Experiment gives InAs (wurtzite, P63mc) a band gap of 0.44 eV (nanostructure, 300 K, polarized photocurrent spectroscopy). PBEsol predicts that wurtzite indium(III) arsenide in P6_3mc, no. 186 (at 1 GPa) has a theoretical band gap of 0.00 eV.
In experiments on Al (Fm-3m) at ambient pressure, the band gap is 0 eV (a metal, no gap). AM05 gives α-aluminum (at 4.5 GPa) a theoretical band gap of 0.00 eV.
HSEsol predicts that MoWO5 in Pmc2_1, no. 26 has a theoretical band gap of 0.00 eV.
GW (G0W0 from PBE) gives MgS2 in R-3m, no. 166 (+1.5% shear strain between [0001] and [1-100]) a theoretical band gap of 2.41 eV.
HSE06 predicts that Li3SbO4 (lithium orthoantimonate) in I4/mmm, no. 139 has a theoretical band gap of 3.51 eV.
HSE06@PBE gives Cd2SeTe in P3m1, no. 156 (-1% biaxial strain in the (11-20) plane) a theoretical band gap of 0.98 eV.
HSE06@PBE gives Mg2Br3I in P3m1, no. 156 (+1.5% uniaxial strain along [11-20]) a theoretical band gap of 3.93 eV.
PBE gives Zr2FeSe2S2 in Cm, no. 8 (+1% biaxial strain in the (001) plane, other dimensions held) (remark: doubtful: the gap is so narrow that the bands may be crossed or inverted) a theoretical band gap of 0.05 eV.
In experiments on unstrained Se (P3121), the band gap is 1.8 eV (0 K). rSCAN predicts that trigonal Se in P3221 (+1.5% uniaxial strain along [11-20]) has a theoretical band gap of 0.70 eV.
BLYP predicts that SrPbZr2O6 in Amm2, no. 38 has a theoretical band gap of 3.34 eV.
In the lab, AlN (P63mc) shows a band gap of 5.9 eV. WC predicts that AlN (aluminum nitride) in P-6m2, no. 187 (remark: doubtful: the gap is so narrow that the bands may be crossed or inverted) has a theoretical band gap of 0.04 eV.
When unstrained SiC (3C, F-43m) is measured, the band gap is 2.36 eV (300 K). LDA (VWN) predicts that β-silicon carbide (+1.5% shear strain between [001] and [110]) has a theoretical band gap of 1.25 eV.
PBE+D3 predicts that Al2PSb in P-4m2, no. 115 (+2.4% uniaxial strain along [100], other dimensions held) has a theoretical band gap of 0.48 eV.
In experiments on Mg0.5Zn0.5O (alloy), the band gap is 4.5 eV (film). HSE06@PBE gives MgZnO2 in P-4m2, no. 115 a theoretical band gap of 3.60 eV.
HSE06@PBE predicts that M'-type lutetium tantalate (+1% biaxial strain in the (001) plane) has a theoretical band gap of 6.03 eV.
PBEsol gives CsAgF3 perovskite in I4/mcm (+1.5% biaxial strain in the (001) plane) a theoretical band gap of 0.00 eV.
revPBE+D3(BJ) predicts that Al2AsSb in R3m has a theoretical band gap of 0.55 eV.
r2SCAN+rVV10 gives Pb2HfSnO6 in P4/mmm, no. 123 (on the lattice of Pb2TiSnO6) a theoretical band gap of 3.02 eV.
As measured, SiO2 (quartz, P3121) has a band gap of 9.0 eV (approximate). mBJ predicts that SiO2 in P6222 has a theoretical band gap of 8.39 eV.
GW (G0W0 from PBE) gives Mg2STe in P3m1, no. 156 a theoretical band gap of 2.69 eV.
r2SCAN predicts that InGaTeSe in Ima2, no. 46 has a theoretical band gap of 0.00 eV.
Measurements on CdSc2S4 (spinel, Fd-3m) find an optical gap of 2.3 eV (optical absorption). AM05 gives CdSc2S4 in I-4, no. 82 a theoretical band gap of 2.35 eV.
RPBE predicts that SnMoS4 in P2_1/m, no. 11 has a theoretical band gap of 0.00 eV.
Experiment gives RbBr (Fm-3m) an optical gap of 6.6 eV (lowest absorption peak). r2SCAN predicts that rock-salt rubidium bromide has a theoretical band gap of 4.89 eV.